{"formula": "ordered Cd₀.₇₅Zn₀.₂₅S₀.₅Se₀.₅", "sg": "Amm2", "case": "neutral cadmium vacancy (next to 4 S and 2 Se), 32-atom cell", "xc": "GGA-PBEsol", "remark": "doubtful: the moment doesn't fit the electron count, so bands are partly filled on this k-mesh", "net spin magnetization integrated over the cell [Bohr magnetons]": 0.836, "highest spin moment of any atom [Bohr magnetons]": 0.200}
{"formula": "MgHfPt₂Sb₂", "sg": "I4̄2d", "xc": "HSE12s", "theoretical energy band gap [eV]": 0.17}
{"formula": "SrIrGe₃", "sg": "I4mm", "case": "(100) face, 11.1 Å film", "xc": "r2SCAN+SOC", "electronic density of states near the Fermi level (within about 0.2 eV) [states/eV per atom]": 0.411}
{"formula": "Ag₂S₃", "sg": "Fdd2", "case": "(100) face, 6.0 Å film", "xc": "HISS", "ionization potential (IP) [eV]": 6.60}
{"formula": "Pd₅NiGeSi₂", "sg": "Amm2", "case": "(010) face, 11.3 Å film", "xc": "r2SCAN+rVV10", "electronic density of states near the Fermi level (within about 0.2 eV) [states/eV per atom]": 0.256}
{"formula": "Bi2OS2", "sg": "P4/nmm", "xc": "HSE06+D3(BJ)", "theoretical energy band gap [eV]": 1.26, "measured": "optical gap 0.99 eV (from a Tauc plot that assumes a direct transition, at an unstated temperature, by diffuse reflectance, on a powder)"}
{"formula": "BaSr₃Au₂O", "sg": "Immm", "xc": "MACE-MPA-0 (machine-learned potential)", "highest phonon frequency at q = 0 for the cell used in the calculation [cm⁻¹]": 241.6}
{"formula": "LaY4", "sg": "R-3m", "case": "neutral La interstitial, 35-atom cell", "xc": "HSE12s", "electronic density of states near the Fermi level (within about 0.4 eV) [states/eV per atom]": 1.315}